Simulation summary

Mn2SeTe (C222), +1% uniaxial strain along [001]; DFT (PBEsol); calculated band gap 0.83 eV; vs experiment: Mn2SeTe (alloy, P63mc): band gap 2.7 eV (film, UV-visible optical transmission)
Hf2TiC3 (I4/mmm); PET-OMat-S (machine-learned potential); bulk modulus 232 GPa
MnFe2Co (Pmmm); DFT (PBE); longest distance from Mn to its first shell of neighbours 2.457 Å
ordered YCI0.5Br0.5, nanosheet; DFT (r2SCAN) (remark: doubtful); work function 4.54 eV